{"compound": "argyrodite Li6PO5Cl", "method": "LAK", "volume [Å³/atom]": 11}
{"compound": "2H-InAgO2", "space_group": "P63/mmc", "experiment": "InAgO2 (R-3m): volume = 14.63 Å³/atom (diffraction)", "method": "r2SCAN", "volume [Å³/atom]": 15}
{"compound": "Lu2Cu2SrPbS6", "space_group": "Amm2", "system": "-1.5% uniaxial strain along [100]", "method": "r2SCAN", "volume [Å³/atom]": 21}
{"compound": "Ag2AlF5", "space_group": "Immm", "method": "PET-MAD-S 1.6 (machine-learned potential)", "volume [Å³/atom]": 13}
{"compound": "beta-vanadium pentoxide", "experiment": "V2O5 (Pmmn): volume = 12.80 Å³/atom (292 K, diffraction)", "method": "rev-vdW-DF2", "volume [Å³/atom]": 12}
{"compound": "In2Al5As4P3", "space_group": "R3m", "system": "at 2 GPa", "method": "r2SCAN", "volume [Å³/atom]": 23}
{"compound": "cubic PbHg3S4", "space_group": "No. 215", "method": "MACE-MPA-0 (machine-learned potential)", "volume [Å³/atom]": 29}
{"compound": "hexagonal Na2NbVS4", "space_group": "No. 187", "method": "r2SCAN", "volume [Å³/atom]": 17}
{"compound": "orthorhombic In5N2PAs2", "space_group": "No. 44", "method": "r2SCAN", "volume [Å³/atom]": 22}
{"compound": "tetragonal tin(IV) iodide", "space_group": "No. 121", "experiment": "SnI4 (Pa-3): volume = 46.07 Å³/atom (diffraction)", "method": "PBEsol+D3(BJ)", "volume [Å³/atom]": 40}
{"compound": "double perovskite Ba2MgUO6", "method": "PET-OMat-S+D3(BJ) (machine-learned potential)", "volume [Å³/atom]": 15}
{"compound": "cubic Ni2CuSn", "space_group": "No. 225", "system": "pressurized to 4 GPa", "experiment": "Ni2CuSn (Fm-3m) at ambient pressure: volume = 13.05 Å³/atom (diffraction)", "method": "optB88-vdW", "volume [Å³/atom]": 13}
{"compound": "trigonal MgZn3S3Te", "space_group": "No. 156", "method": "PET-MAD-S 1.6+D3(BJ) (machine-learned potential)", "volume [Å³/atom]": 22}
{"compound": "CdInAlSe4", "space_group": "I-4", "method": "SevenNet-0 (machine-learned potential)", "volume [Å³/atom]": 29}
{"compound": "monoclinic CdI3", "space_group": "No. 5", "system": "(100) biaxial strain, ε = +0.8%", "method": "PET-MAD-S 1.6 (machine-learned potential)", "volume [Å³/atom]": 45}
{"compound": "tetragonal K4OBr2", "space_group": "No. 139", "system": "uniaxial strain ε = +1% along [110]", "experiment": "unstrained K4OBr2 (I4/mmm): volume = 31.25 Å³/atom (diffraction)", "method": "r2SCAN", "volume [Å³/atom]": 31}
{"compound": "monoclinic indium disilicate", "space_group": "No. 14", "experiment": "In2Si2O7 (C2/m): volume = 11.89 Å³/atom (300 K, diffraction)", "method": "MACE-MPA-0 (machine-learned potential)", "volume [Å³/atom]": 12}
{"compound": "rhombohedral Ni5Sn", "space_group": "No. 155", "system": "moments aligned ferromagnetically", "method": "HISS", "remark": "doubtful", "volume [Å³/atom]": 13}
{"compound": "monoclinic Nb2PdSe4", "space_group": "No. 12", "method": "PET-MAD-S 1.6 (machine-learned potential)", "volume [Å³/atom]": 20}
{"compound": "orthorhombic Al2NbW5", "space_group": "No. 65", "method": "PET-MAD-S 1.6 (machine-learned potential)", "volume [Å³/atom]": 16}
{"compound": "tetragonal Cs2InI5", "space_group": "No. 123", "method": "PET-OMat-S (machine-learned potential)", "volume [Å³/atom]": 54}
{"compound": "orthorhombic Sc4In3S", "space_group": "No. 65", "method": "PBEsol", "volume [Å³/atom]": 22}
{"compound": "rhombohedral Cd4ZnO5", "space_group": "No. 160", "system": "pressurized to 2 GPa", "method": "MACE-MPA-0 (machine-learned potential)", "volume [Å³/atom]": 16}
{"compound": "orthorhombic Sc2MnTeO8", "space_group": "No. 65", "system": "moments aligned ferromagnetically", "method": "r2SCAN+rVV10", "volume [Å³/atom]": 11}
{"compound": "2H β-CuCNS", "experiment": "CuCNS (Pbca): volume = 16.53 Å³/atom (diffraction)", "method": "LAK", "volume [Å³/atom]": 18}
{"compound": "orthorhombic yttrium scandate", "space_group": "No. 62", "method": "PET-OMAD-S (machine-learned potential)", "volume [Å³/atom]": 12}
{"compound": "W2Ag4CuNi", "space_group": "P4/nmm", "method": "PBEsol", "volume [Å³/atom]": 15}
{"compound": "IrCo3", "space_group": "Pm-3m", "method": "LDA", "remark": "doubtful", "volume [Å³/atom]": 11}
{"compound": "Co2Pd3Ni2", "space_group": "R3m", "method": "SevenNet-l3i5 (machine-learned potential)", "volume [Å³/atom]": 13}
{"compound": "trigonal Ba5V5O14", "space_group": "No. 164", "system": "pressurized to 8 GPa", "method": "PBEsol", "remark": "doubtful", "volume [Å³/atom]": 13}
{"compound": "Zn3CdHgSeTe4", "space_group": "Pm", "method": "SevenNet-l3i5 (machine-learned potential)", "volume [Å³/atom]": 31}
{"compound": "rhombohedral Hf7Co6", "space_group": "No. 166", "method": "HSE06", "volume [Å³/atom]": 16}